Relaxed structures from a DFT study of C on S's site in Sb2S3 (Pnma)

They can include metastable forms and reference structures, such as a clean host or a free molecule. Learned potentials proposed many of the starting structures, and made any amorphous part.

A periodic cell (CS35Sb24, charge +6), relaxed in r2SCAN+rVV10 with forces of up to 0.28 eV/Å left:
60
Lattice="0 0 -11.2231 0 -11.4668 0 -11.522 0 0" pbc="T T T"
Sb -5.788 -7.019 -10.603
S -5.794 -1.554 -10.187
S -9.653 -1.476 -10.157
C -10.976 -8.102 -10.133
S -1.971 -1.44 -10.116
S -5.868 -9.319 -9.674
S -9.909 -9.29 -9.562
Sb -2.348 -5.12 -9.577
Sb -9.091 -4.954 -9.482
S -11.372 -6.776 -9.139
Sb -0.043 -2.495 -8.907
S -4.057 -6.546 -8.731
Sb -3.918 -2.433 -8.741
Sb -7.637 -2.346 -8.716
S -7.4 -6.372 -8.589
S -0.054 -0.54 -7.271
S -7.783 -0.365 -7.286
S -3.887 -0.438 -7.281
Sb -0.042 -8.58 -6.79
Sb -7.735 -8.481 -6.818
Sb -3.85 -8.541 -6.778
S -5.85 -3.347 -6.698
S -9.567 -3.418 -6.48
S -2.06 -3.41 -6.495
S -1.933 -7.128 -5.971
S -9.684 -7.17 -5.918
S -5.765 -7.24 -5.839
Sb -5.803 -1.126 -5.621
Sb -9.725 -1.129 -5.542
Sb -1.905 -1.145 -5.527
Sb -7.774 -4.625 -4.858
Sb -0.042 -4.593 -4.871
Sb -3.826 -4.644 -4.844
S -0.073 -10.03 -4.661
S -7.832 -9.907 -4.488
S -3.858 -9.947 -4.52
S -0.055 -2.321 -3.851
S -3.998 -2.386 -3.753
S -7.63 -2.396 -3.701
Sb -9.673 -8.855 -3.18
Sb -1.994 -8.946 -3.237
S -9.675 -5.251 -3.18
S -1.938 -5.243 -3.164
S -5.792 -5.334 -3.057
Sb -5.842 -8.732 -3.006
S -1.953 -11.086 -1.953
Sb -5.803 -3.129 -2.02
S -9.734 -11.072 -1.941
S -5.794 -11.036 -1.809
Sb -9.692 -3.276 -1.581
Sb -1.886 -3.258 -1.587
S -7.824 -8.169 -1.177
S -3.886 -8.143 -1.154
S -0.299 -8.254 -0.412
S -7.952 -4.684 -0.395
S -3.622 -4.639 -0.358
S -0.037 -4.423 -0.368
Sb -0.034 -10.775 -0.26
Sb -7.727 -10.382 -0.09
Sb -3.998 -10.374 -0.12

A periodic cell (CS71Sb48, charge +6), relaxed in r2SCAN+rVV10:
120
Lattice="0 11.4668 -11.2231 0 -11.4668 -11.2231 -11.522 0 -11.2231" pbc="T T T"
Sb -9.67 -1.099 -27.987
S -7.813 1.573 -26.925
S -7.611 -2.338 -26.1
Sb -9.724 2.645 -25.844
S -9.624 -5.2 -25.471
Sb -5.984 2.695 -25.478
Sb -5.934 -3.151 -24.253
S -9.697 0.513 -24.328
S -5.806 0.507 -24.236
Sb -9.655 -3.149 -23.926
S -7.75 3.395 -23.58
S -7.692 -4.213 -22.766
S -7.987 6.824 -22.831
Sb -11.518 0.798 -22.681
Sb -7.657 1.16 -22.562
Sb -3.838 1.188 -22.403
Sb -9.586 -6.862 -21.654
Sb -5.809 4.572 -21.7
S -9.589 -1.461 -21.377
S -5.715 -1.455 -21.399
S -1.898 -1.35 -21.434
S -9.63 10.115 -21.429
C -10.952 3.472 -21.29
S -9.591 -9.178 -20.763
S -9.842 2.323 -20.753
S -5.801 2.27 -20.802
S -1.944 2.291 -20.757
Sb -9.124 6.587 -20.685
S -11.364 4.806 -20.299
Sb -7.644 -2.582 -20.164
S -7.673 -6.244 -19.986
Sb -3.858 -2.281 -19.978
S -3.878 5.205 -19.982
Sb -7.646 9.218 -19.96
S -4.078 -6.327 -19.874
S -7.451 5.159 -19.779
S -7.671 -0.51 -18.625
Sb -7.646 -8.259 -18.455
S -0.014 -0.47 -18.496
S -3.757 -0.328 -18.539
S -7.779 11.168 -18.516
Sb -3.87 3.183 -18.425
Sb -0.001 3.168 -18.439
S -9.576 -3.41 -17.892
S -5.63 -3.345 -17.912
Sb -11.519 2.933 -17.894
Sb -7.679 2.889 -17.901
S -5.901 8.138 -17.89
S -1.977 -3.397 -17.666
S -9.574 8.078 -17.674
S -9.606 -7.18 -17.183
S -1.931 4.292 -17.2
S -5.738 -7.184 -17.137
S -1.909 -7.073 -17.148
S -9.607 4.331 -17.105
S -5.766 4.28 -17.095
Sb -9.619 -1.133 -16.901
Sb -5.853 -1.122 -16.856
Sb -1.872 -1.111 -16.758
Sb -5.677 10.36 -16.833
Sb -7.707 -4.55 -16.166
Sb -11.515 -4.54 -16.244
Sb -3.824 6.931 -16.166
Sb -3.805 -4.58 -16.004
Sb -7.731 6.9 -16.007
Sb -0.014 -4.551 -15.935
S -0.017 1.45 -15.947
S -3.772 1.558 -15.769
S -3.849 -9.953 -15.741
S -7.649 1.49 -15.71
S -7.648 -2.275 -15.187
S -3.886 9.196 -15.172
S -11.516 -2.31 -15.144
S -0.017 -2.245 -15.018
S -3.956 -2.355 -14.854
Sb -1.858 2.599 -14.655
S -9.591 -5.187 -14.485
S -1.93 6.292 -14.49
Sb -1.98 -8.81 -14.316
S -5.832 -5.279 -14.308
Sb -9.581 2.636 -14.319
Sb -5.61 2.686 -14.329
S -5.719 6.213 -14.317
S -1.913 -5.199 -14.239
S -1.943 -10.945 -13.053
S -1.883 0.515 -13.149
Sb -5.622 -3.19 -13.013
S -9.617 0.509 -13.046
S -5.677 0.505 -12.999
Sb -1.877 8.296 -12.964
Sb -9.643 -3.208 -12.916
Sb -1.892 -3.149 -12.704
S -3.848 -8.058 -12.3
S -0.013 -8.039 -12.322
S -7.699 3.405 -12.326
S -3.823 3.464 -12.348
S -3.607 6.919 -11.673
S -0.015 7.183 -11.713
S -3.85 -4.222 -11.532
S -0.308 3.299 -11.536
S -0.009 -4.306 -11.449
Sb -3.891 1.219 -11.38
Sb -0.017 -10.325 -11.331
Sb -7.714 1.209 -11.165
Sb -5.716 4.573 -10.577
Sb -1.937 -6.883 -10.46
S -5.796 -1.431 -10.167
S -1.96 -1.451 -10.138
S -5.768 2.297 -9.602
Sb -2.432 6.556 -9.585
Sb -0.001 9.095 -8.97
Sb -3.885 -2.584 -8.927
Sb -0.013 -2.585 -8.932
S -0.003 -6.259 -8.741
S -3.871 -0.514 -7.386
S -0.011 -0.514 -7.417
S -1.954 -3.411 -6.662
Sb -3.816 2.887 -6.66
Sb -1.908 -1.124 -5.68
S -0.014 1.526 -4.534

A periodic cell (CS35Sb24, charge +6), relaxed in HSE06:
60
Lattice="0 0 -11.2231 0 -11.4668 0 -11.522 0 0" pbc="T T T"
Sb -7.613 -10.316 -11.104
Sb -3.988 -10.332 -11.111
Sb -5.803 -6.973 -10.742
Sb -1.902 -7.018 -10.359
Sb -9.68 -6.998 -10.344
S -1.802 -1.457 -10.278
S -9.753 -1.428 -10.267
S -5.749 -1.409 -10.161
Sb -0.023 -11.043 -9.989
S -5.792 -9.231 -9.562
S -9.653 -9.316 -9.391
S -1.902 -9.31 -9.362
S -7.829 -6.394 -8.83
S -3.731 -6.385 -8.834
Sb -11.511 -2.672 -8.839
Sb -3.877 -2.428 -8.771
Sb -7.619 -2.425 -8.745
S -0.018 -6.277 -8.647
S -0.019 -0.427 -7.632
S -7.713 -0.355 -7.407
S -3.784 -0.37 -7.41
Sb -3.905 -8.303 -7.165
Sb -0.001 -8.331 -7.188
Sb -7.625 -8.311 -7.136
S -5.765 -3.176 -6.87
S -9.614 -3.282 -6.7
S -1.871 -3.296 -6.676
S -5.765 -7.048 -6.098
S -1.952 -7.165 -5.956
S -9.559 -7.143 -5.946
Sb -5.749 -0.966 -5.767
Sb -2.032 -1.127 -5.555
Sb -9.473 -1.133 -5.54
Sb -11.499 -4.389 -4.928
Sb -7.648 -4.451 -4.816
Sb -3.814 -4.457 -4.824
S -0.031 -9.889 -4.725
S -3.791 -9.912 -4.457
S -7.777 -9.907 -4.437
S -7.649 -2.116 -4.01
S -3.848 -2.124 -4.017
S -11.497 -2.214 -3.867
Sb -1.89 -8.554 -3.726
Sb -9.681 -8.547 -3.729
S -9.511 -5.115 -3.216
S -1.954 -5.116 -3.228
S -5.735 -5.023 -3.168
Sb -5.771 -8.874 -3.088
S -5.779 -10.947 -1.713
S -10.036 -10.652 -1.68
S -1.535 -10.63 -1.665
Sb -9.563 -3.199 -1.572
Sb -1.871 -3.19 -1.578
Sb -5.72 -3.145 -1.391
C -0.023 -10.668 -1.06
S -7.693 -8.1 -0.967
S -3.863 -8.111 -0.963
S -11.479 -4.344 -0.429
S -7.634 -4.302 -0.294
S -3.78 -4.286 -0.304

A periodic cell (CS35Sb24, charge +5, net moment 1 μB), relaxed in HSE06:
60
Lattice="0 0 -11.2231 0 -11.4668 0 -11.522 0 0" pbc="T T T"
Sb -7.627 -10.279 -11.134
Sb -3.961 -10.291 -11.139
Sb -5.807 -6.935 -10.754
Sb -1.96 -6.93 -10.36
Sb -9.63 -6.918 -10.344
S -9.758 -1.462 -10.219
S -1.79 -1.488 -10.225
S -5.754 -1.4 -10.151
Sb -0.022 -11.063 -10.052
S -5.793 -9.203 -9.606
S -9.609 -9.232 -9.443
S -1.953 -9.224 -9.421
S -7.764 -6.337 -8.824
S -3.802 -6.324 -8.823
Sb -11.51 -2.706 -8.773
Sb -3.9 -2.427 -8.763
S -0.02 -6.223 -8.673
Sb -7.607 -2.419 -8.747
S -0.004 -0.566 -7.459
S -7.723 -0.377 -7.379
S -3.778 -0.391 -7.383
Sb -0.003 -8.301 -7.262
Sb -7.639 -8.291 -7.17
Sb -3.898 -8.281 -7.199
S -5.761 -3.215 -6.841
S -9.59 -3.348 -6.659
S -1.896 -3.359 -6.642
S -5.771 -7.059 -6.077
S -9.578 -7.162 -5.969
S -1.943 -7.175 -5.981
Sb -5.745 -1.041 -5.688
Sb -9.526 -1.147 -5.584
Sb -1.971 -1.145 -5.593
Sb -11.499 -4.43 -4.913
S -0.04 -9.921 -4.807
Sb -7.649 -4.488 -4.799
Sb -3.818 -4.494 -4.804
S -7.782 -9.916 -4.464
S -3.797 -9.912 -4.485
S -7.631 -2.176 -3.98
S -3.872 -2.183 -3.986
S -11.503 -2.242 -3.873
Sb -9.71 -8.618 -3.726
Sb -1.875 -8.608 -3.728
S -9.52 -5.137 -3.194
S -1.95 -5.139 -3.201
Sb -5.774 -8.852 -3.124
S -5.737 -5.099 -3.122
S -10.039 -10.619 -1.75
S -5.778 -10.916 -1.733
S -1.544 -10.6 -1.735
Sb -9.568 -3.2 -1.58
Sb -1.872 -3.192 -1.586
Sb -5.722 -3.174 -1.454
C -0.03 -10.708 -1.086
S -7.705 -8.068 -1.007
S -3.854 -8.08 -1.003
S -11.482 -4.35 -0.44
S -7.648 -4.291 -0.296
S -3.777 -4.28 -0.305

A periodic cell (CS35Sb24, charge +4), relaxed in HSE06 with forces of up to 0.13 eV/Å left:
60
Lattice="0 0 -11.2231 0 -11.4668 0 -11.522 0 0" pbc="T T T"
Sb -7.654 -10.195 -11.15
Sb -3.931 -10.223 -11.161
Sb -5.808 -6.873 -10.784
Sb -2.014 -6.818 -10.37
Sb -9.566 -6.791 -10.347
S -9.765 -1.492 -10.207
S -1.769 -1.511 -10.21
Sb -0.021 -11.046 -10.088
S -5.759 -1.377 -10.113
S -5.789 -9.147 -9.641
S -9.544 -9.08 -9.488
S -2.01 -9.085 -9.463
S -7.696 -6.243 -8.799
S -3.859 -6.237 -8.803
Sb -11.509 -2.714 -8.765
S -0.011 -6.183 -8.696
Sb -7.602 -2.413 -8.734
Sb -3.918 -2.423 -8.739
Sb -11.516 -8.287 -7.326
S -11.511 -0.676 -7.305
S -7.743 -0.398 -7.335
S -3.756 -0.412 -7.339
Sb -7.637 -8.244 -7.201
Sb -3.897 -8.239 -7.231
S -5.755 -3.227 -6.831
S -9.558 -3.409 -6.589
S -1.923 -3.415 -6.582
S -9.589 -7.168 -6.001
S -1.926 -7.175 -6.025
S -5.768 -7.064 -6.044
Sb -9.557 -1.178 -5.559
Sb -1.931 -1.178 -5.561
Sb -5.744 -1.077 -5.628
S -0.048 -9.941 -4.862
Sb -11.495 -4.473 -4.915
Sb -7.645 -4.531 -4.765
Sb -3.819 -4.537 -4.772
S -7.783 -9.929 -4.465
S -3.793 -9.909 -4.494
S -11.502 -2.292 -3.854
S -7.589 -2.239 -3.925
S -3.903 -2.244 -3.935
Sb -9.735 -8.682 -3.71
Sb -1.855 -8.635 -3.739
Sb -5.774 -8.851 -3.153
S -9.516 -5.162 -3.164
S -1.954 -5.162 -3.167
S -5.734 -5.168 -3.05
S -10.037 -10.643 -1.797
S -1.541 -10.58 -1.771
S -5.771 -10.886 -1.733
Sb -9.567 -3.203 -1.575
Sb -1.876 -3.196 -1.577
Sb -5.72 -3.188 -1.497
C -0.031 -10.756 -1.098
S -7.697 -8.002 -1.05
S -3.854 -8.023 -1.038
S -11.483 -4.359 -0.449
S -7.653 -4.261 -0.28
S -3.776 -4.252 -0.286

A periodic cell (CS35Sb24, charge +3, net moment 1 μB), relaxed in HSE06 with forces of up to 0.13 eV/Å left:
60
Lattice="0 0 -11.2231 0 -11.4668 0 -11.522 0 0" pbc="T T T"
Sb -5.791 -6.905 -10.792
Sb -9.594 -6.766 -10.37
Sb -1.971 -6.793 -10.379
S -9.687 -1.471 -10.162
S -1.84 -1.476 -10.166
Sb -0.028 -10.836 -10.121
S -5.763 -1.363 -10.132
S -5.786 -9.172 -9.692
S -9.569 -9.1 -9.569
S -1.988 -9.116 -9.55
S -7.715 -6.269 -8.834
S -3.825 -6.273 -8.821
Sb -11.514 -2.629 -8.8
Sb -7.635 -2.418 -8.793
Sb -3.893 -2.422 -8.791
S -0.015 -6.184 -8.709
S -11.514 -0.628 -7.293
S -7.723 -0.429 -7.328
S -3.783 -0.437 -7.328
Sb -11.514 -8.249 -7.2
Sb -7.673 -8.243 -7.194
Sb -3.85 -8.249 -7.202
S -5.746 -3.291 -6.72
S -9.568 -3.406 -6.574
S -1.918 -3.409 -6.572
S -5.764 -7.07 -6.077
S -1.926 -7.16 -5.981
S -9.587 -7.138 -5.985
Sb -9.574 -1.174 -5.559
Sb -1.921 -1.178 -5.555
Sb -5.746 -1.115 -5.625
Sb -11.494 -4.488 -4.877
S -0.035 -9.925 -4.835
Sb -7.652 -4.509 -4.789
Sb -3.807 -4.512 -4.796
S -7.796 -9.917 -4.472
S -3.782 -9.898 -4.499
S -7.612 -2.246 -3.885
S -3.88 -2.247 -3.893
S -11.507 -2.283 -3.846
Sb -9.74 -8.791 -3.517
Sb -1.844 -8.777 -3.52
Sb -5.779 -8.822 -3.192
S -5.732 -5.174 -3.07
S -9.539 -5.144 -3.14
S -1.934 -5.146 -3.141
S -1.561 -10.788 -1.857
S -5.775 -10.877 -1.799
S -10.036 -10.776 -1.842
Sb -9.563 -3.172 -1.576
Sb -1.887 -3.17 -1.578
Sb -5.721 -3.203 -1.523
S -7.693 -7.992 -1.092
S -3.857 -8.003 -1.097
C -0.044 -10.634 -1.049
S -11.485 -4.286 -0.396
S -7.657 -4.264 -0.29
S -3.779 -4.257 -0.286
Sb -7.668 -10.208 -0.013
Sb -3.911 -10.228 -0.044

A periodic cell (CS35Sb24, charge +2), relaxed in HSE06:
60
Lattice="0 0 -11.2231 0 -11.4668 0 -11.522 0 0" pbc="T T T"
Sb -7.301 -10.37 -11.07
Sb -3.466 -10.256 -11.103
Sb -5.719 -6.98 -10.603
Sb -1.961 -6.802 -10.193
S -9.727 -1.377 -10.15
Sb -9.563 -6.91 -10.112
S -5.897 -1.408 -10.145
S -2.059 -1.412 -10.101
S -1.753 -9.121 -9.466
S -5.741 -9.204 -9.448
S -9.627 -9.163 -9.151
Sb -7.826 -2.464 -8.893
Sb -0.095 -2.452 -8.887
Sb -3.953 -2.478 -8.839
S -7.721 -6.259 -8.607
S -3.829 -6.303 -8.635
S -0.015 -6.298 -8.413
Sb -11.441 -8.56 -7.396
S -7.791 -0.517 -7.313
S -3.981 -0.524 -7.308
S -0.089 -0.508 -7.292
Sb -7.58 -8.354 -7.218
Sb -3.87 -8.311 -7.061
S -9.692 -3.404 -6.554
S -2.049 -3.418 -6.59
S -5.875 -3.447 -6.54
S -9.585 -7.354 -5.915
S -5.733 -7.13 -5.935
S -2.005 -7.269 -5.826
Sb -9.725 -1.176 -5.578
Sb -5.888 -1.2 -5.604
Sb -2.05 -1.22 -5.556
Sb -7.777 -4.494 -4.828
Sb -3.954 -4.528 -4.796
Sb -0.12 -4.519 -4.828
S -7.49 -10.035 -4.475
S -3.844 -10.023 -4.479
S -0.066 -10.006 -4.421
S -0.128 -2.282 -3.868
S -7.78 -2.292 -3.812
S -3.943 -2.287 -3.815
Sb -1.985 -8.644 -3.636
Sb -8.888 -8.166 -3.638
Sb -5.677 -8.95 -3.188
C -10.472 -9.591 -3.097
S -5.857 -5.207 -3.076
S -2.001 -5.169 -3.08
S -9.767 -5.139 -3.087
S -9.754 -10.967 -2.193
S -1.765 -10.779 -1.699
S -5.604 -10.912 -1.62
Sb -5.853 -3.249 -1.55
Sb -9.696 -3.203 -1.479
Sb -2.003 -3.224 -1.513
Sb -11.288 -9.573 -0.981
S -3.766 -7.96 -0.818
S -7.724 -8.102 -0.74
S -7.782 -4.318 -0.269
S -3.917 -4.298 -0.256
S -0.073 -4.274 -0.235

A periodic cell (CS35Sb24, charge +1, net moment 1 μB), relaxed in HSE06 with forces of up to 0.33 eV/Å left:
60
Lattice="0 0 -11.2231 0 -11.4668 0 -11.522 0 0" pbc="T T T"
Sb -3.96 -10.229 -11.2
C -11.187 -8.868 -10.95
Sb -1.225 -7.335 -10.575
Sb -5.4 -6.824 -10.592
Sb -9.214 -6.59 -10.523
S -5.823 -1.393 -10.163
S -2.025 -1.482 -10.126
S -9.625 -1.423 -10.085
S -9.831 -8.974 -9.91
S -5.756 -9.088 -9.607
S -2.045 -9.26 -9.265
Sb -7.706 -2.495 -8.879
Sb -3.936 -2.527 -8.903
Sb -0.061 -2.532 -8.876
S -11.406 -6.279 -8.762
S -7.6 -6.204 -8.751
S -3.738 -6.217 -8.841
Sb -3.791 -8.25 -7.485
S -0.068 -0.55 -7.355
S -7.703 -0.529 -7.319
S -3.909 -0.549 -7.346
Sb -11.454 -8.246 -7.169
Sb -7.72 -8.153 -7.07
S -9.641 -3.414 -6.603
S -1.979 -3.427 -6.591
S -5.793 -3.412 -6.526
S -1.883 -7.233 -6.038
S -9.643 -7.074 -5.864
S -5.88 -7.119 -5.938
Sb -1.972 -1.17 -5.655
Sb -9.645 -1.186 -5.615
Sb -5.816 -1.16 -5.591
Sb -7.693 -4.521 -4.846
Sb -3.876 -4.525 -4.85
Sb -0.026 -4.51 -4.833
S -0.021 -10.012 -4.681
S -7.756 -9.862 -4.544
S -3.829 -9.918 -4.535
S -7.738 -2.271 -3.861
S -0.044 -2.271 -3.865
S -3.888 -2.31 -3.828
Sb -1.891 -8.814 -3.532
Sb -9.672 -8.863 -3.387
Sb -5.737 -8.773 -3.257
S -9.641 -5.152 -3.096
S -5.806 -5.179 -3.106
S -1.939 -5.173 -3.113
S -9.614 -10.957 -1.92
S -1.934 -10.79 -1.882
S -5.812 -10.859 -1.829
Sb -9.643 -3.177 -1.591
Sb -5.759 -3.187 -1.616
Sb -1.931 -3.206 -1.581
S -7.695 -7.959 -1.126
S -3.834 -8.039 -1.076
Sb -0.058 -10.889 -0.316
S -3.879 -4.255 -0.332
S -0.015 -4.252 -0.305
S -7.728 -4.223 -0.3
Sb -7.712 -10.224 -0.189

A periodic cell (CS35Sb24), relaxed in HSE06 with forces of up to 0.12 eV/Å left:
60
Lattice="0 0 -11.2231 0 -11.4668 0 -11.522 0 0" pbc="T T T"
Sb -7.818 -10.25 -11.145
Sb -0.253 -10.504 -10.851
Sb -5.788 -6.821 -10.362
Sb -2.024 -6.82 -10.258
S -9.589 -1.499 -10.158
S -5.781 -1.468 -10.165
S -1.98 -1.528 -10.108
S -9.664 -9.143 -9.56
S -5.851 -9.151 -9.525
S -1.937 -9.189 -9.499
Sb -7.688 -2.568 -8.904
Sb -3.896 -2.591 -8.904
Sb -0.005 -2.565 -8.867
S -7.633 -6.148 -8.76
S -3.854 -6.338 -8.709
S -0.136 -6.169 -8.706
Sb -7.602 -8.129 -7.388
S -7.671 -0.565 -7.405
S -3.855 -0.584 -7.375
S -11.508 -0.539 -7.403
Sb -0.107 -8.107 -7.234
Sb -3.818 -8.518 -6.713
S -9.588 -3.427 -6.611
S -5.761 -3.436 -6.573
S -1.892 -3.403 -6.616
S -9.585 -7.136 -6
S -5.721 -7.159 -5.932
S -1.956 -7.162 -5.817
Sb -9.559 -1.167 -5.68
Sb -5.714 -1.167 -5.637
Sb -1.91 -1.172 -5.637
Sb -3.822 -4.518 -4.852
Sb -11.514 -4.502 -4.826
Sb -7.642 -4.498 -4.848
S -7.636 -10.048 -4.669
S -3.919 -9.957 -4.574
S -11.426 -9.936 -4.529
S -11.52 -2.253 -3.886
S -7.685 -2.273 -3.871
S -3.818 -2.247 -3.92
Sb -9.436 -8.709 -3.776
Sb -5.725 -8.913 -3.337
S -9.607 -5.143 -3.095
S -5.726 -5.138 -3.127
S -1.907 -5.131 -3.105
Sb -1.189 -8.923 -2.629
S -5.866 -10.898 -1.805
S -9.86 -10.419 -1.714
S -1.932 -11.041 -1.636
Sb -9.575 -3.166 -1.558
Sb -5.737 -3.169 -1.565
Sb -1.89 -3.155 -1.576
C -10.994 -9.128 -1.16
S -3.888 -8.051 -1.025
S -7.754 -8.006 -0.981
S -7.637 -4.265 -0.355
S -3.809 -4.264 -0.333
S -11.511 -4.222 -0.331
Sb -4.033 -10.268 -0.108
Sb -9.989 -7.44 -0.093

A periodic cell (CS35Sb24, charge -2), relaxed in HSE06:
60
Lattice="0 0 -11.2231 0 -11.4668 0 -11.522 0 0" pbc="T T T"
Sb -11.488 -10.311 -11.115
Sb -1.565 -7.204 -11.13
Sb -9.788 -7.17 -10.725
Sb -5.735 -6.829 -10.27
S -9.575 -1.502 -10.116
S -5.773 -1.499 -10.133
S -1.934 -1.499 -10.128
S -1.884 -9.128 -9.626
S -5.721 -9.146 -9.467
S -9.528 -9.229 -9.427
S -0.008 -6.323 -8.923
Sb -7.674 -2.596 -8.886
Sb -3.839 -2.554 -8.86
Sb -0.004 -2.537 -8.853
S -3.821 -6.169 -8.777
S -7.597 -6.215 -8.696
S -7.686 -0.584 -7.367
S -3.854 -0.552 -7.377
S -0.011 -0.534 -7.366
Sb -11.465 -8.137 -7.263
Sb -3.793 -8.078 -7.266
Sb -7.632 -8.175 -7.177
S -9.604 -3.389 -6.586
S -5.739 -3.409 -6.553
S -1.911 -3.406 -6.6
S -9.587 -7.098 -5.977
S -1.86 -7.083 -5.965
S -5.681 -7.158 -5.864
Sb -1.992 -1.152 -5.63
Sb -9.647 -1.141 -5.595
Sb -5.883 -1.089 -5.597
Sb -7.62 -4.522 -4.909
Sb -3.842 -4.516 -4.867
Sb -11.484 -4.529 -4.843
S -7.552 -10.115 -4.704
S -3.826 -10.104 -4.605
S -0.058 -9.942 -4.402
S -11.51 -2.275 -3.878
S -7.69 -2.269 -3.922
S -3.795 -2.289 -3.855
Sb -5.846 -9.071 -3.424
Sb -2.039 -9.02 -3.314
S -9.566 -5.151 -3.122
S -1.873 -5.178 -3.107
S -5.75 -5.131 -3.142
Sb -10.103 -8.687 -2.648
S -5.736 -10.994 -1.764
S -9.592 -10.917 -1.728
S -1.89 -10.948 -1.706
Sb -9.563 -3.202 -1.556
Sb -5.728 -3.166 -1.57
Sb -1.892 -3.194 -1.604
S -7.672 -8.101 -1.056
S -3.817 -8.109 -1.051
C -11.335 -8.327 -0.769
S -3.823 -4.265 -0.367
S -11.464 -4.284 -0.339
S -7.629 -4.284 -0.345
Sb -7.616 -10.305 -0.065
Sb -3.792 -10.304 -0.021

A periodic cell (CS35Sb24, charge -1, net moment 1 μB), relaxed in HSE06 with forces of up to 0.13 eV/Å left:
60
Lattice="0 0 -11.2231 0 -11.4668 0 -11.522 0 0" pbc="T T T"
Sb -0.014 -10.276 -11.219
Sb -9.829 -7.086 -10.831
Sb -1.697 -7.085 -10.834
Sb -5.753 -6.794 -10.27
S -5.781 -1.454 -10.151
S -9.61 -1.484 -10.146
S -1.948 -1.482 -10.143
S -9.497 -9.126 -9.492
S -5.766 -9.145 -9.535
S -2.028 -9.129 -9.501
S -0.007 -6.267 -8.898
Sb -7.698 -2.542 -8.911
Sb -3.857 -2.542 -8.906
Sb -0.017 -2.547 -8.878
S -7.6 -6.155 -8.698
S -3.9 -6.165 -8.703
S -7.683 -0.561 -7.366
S -3.857 -0.559 -7.367
S -0.01 -0.557 -7.384
Sb -11.499 -8.165 -7.314
Sb -7.655 -8.111 -7.225
Sb -3.838 -8.121 -7.227
S -9.609 -3.424 -6.61
S -5.758 -3.414 -6.576
S -1.911 -3.425 -6.614
S -9.627 -7.112 -5.991
S -1.872 -7.136 -5.983
S -5.742 -7.184 -5.815
Sb -9.621 -1.172 -5.638
Sb -5.776 -1.163 -5.63
Sb -1.936 -1.176 -5.635
Sb -11.506 -4.534 -4.868
Sb -7.651 -4.543 -4.861
Sb -3.843 -4.543 -4.856
S -0.023 -10.095 -4.621
S -7.781 -9.975 -4.509
S -3.789 -9.987 -4.516
S -7.692 -2.29 -3.895
S -3.827 -2.288 -3.892
S 0 -2.29 -3.892
Sb -9.686 -9.014 -3.282
Sb -1.883 -9.004 -3.309
Sb -5.788 -8.948 -3.219
S -9.585 -5.166 -3.122
S -1.914 -5.168 -3.121
S -5.75 -5.14 -3.122
S -5.77 -10.973 -1.774
S -9.694 -10.94 -1.719
S -1.843 -10.928 -1.722
Sb -9.576 -3.199 -1.584
Sb -5.739 -3.159 -1.573
Sb -1.905 -3.198 -1.585
S -7.718 -8.113 -1.139
S -3.824 -8.107 -1.133
C 0.001 -8.178 -0.452
S -11.499 -4.288 -0.351
S -7.642 -4.252 -0.344
S -3.835 -4.253 -0.343
Sb -7.679 -10.265 -0.008
Sb -3.852 -10.262 -0.015

A periodic cell (CS35Sb24, charge +6), relaxed in DD-RSH-CAM:
60
Lattice="0 0 -11.2231 0 -11.4668 0 -11.522 0 0" pbc="T T T"
Sb -7.611 -10.323 -11.101
Sb -3.993 -10.337 -11.106
Sb -5.802 -6.964 -10.73
Sb -1.907 -7.015 -10.356
Sb -9.678 -6.995 -10.34
S -1.803 -1.46 -10.269
S -9.749 -1.431 -10.255
S -5.748 -1.412 -10.166
Sb -0.023 -11.043 -9.992
S -5.794 -9.232 -9.56
S -9.65 -9.329 -9.394
S -1.908 -9.323 -9.365
S -7.82 -6.397 -8.83
S -3.74 -6.383 -8.833
Sb -11.511 -2.686 -8.833
Sb -3.876 -2.431 -8.773
Sb -7.622 -2.424 -8.75
S -0.023 -6.257 -8.647
S -0.019 -0.433 -7.635
S -7.711 -0.351 -7.41
S -3.788 -0.368 -7.414
Sb -3.901 -8.305 -7.164
Sb -0.003 -8.318 -7.198
Sb -7.631 -8.314 -7.129
S -5.763 -3.188 -6.854
S -9.614 -3.288 -6.705
S -1.869 -3.303 -6.68
S -5.765 -7.041 -6.093
S -1.953 -7.157 -5.95
S -9.562 -7.136 -5.937
Sb -5.749 -0.979 -5.757
Sb -9.479 -1.129 -5.559
Sb -2.023 -1.123 -5.574
Sb -11.497 -4.392 -4.916
Sb -3.812 -4.452 -4.829
Sb -7.646 -4.446 -4.824
S -0.031 -9.887 -4.739
S -3.791 -9.913 -4.465
S -7.779 -9.903 -4.445
S -7.653 -2.111 -4.006
S -3.846 -2.118 -4.015
S -11.497 -2.205 -3.867
Sb -1.891 -8.553 -3.725
Sb -9.683 -8.546 -3.725
S -9.514 -5.116 -3.213
S -1.948 -5.12 -3.223
S -5.734 -5.019 -3.169
Sb -5.77 -8.859 -3.082
S -5.782 -10.946 -1.716
S -10.039 -10.658 -1.694
S -1.534 -10.632 -1.674
Sb -9.563 -3.196 -1.571
Sb -1.867 -3.186 -1.581
Sb -5.716 -3.143 -1.389
C -0.023 -10.673 -1.072
S -7.701 -8.101 -0.964
S -3.856 -8.113 -0.963
S -11.478 -4.344 -0.419
S -7.634 -4.306 -0.291
S -3.773 -4.291 -0.3
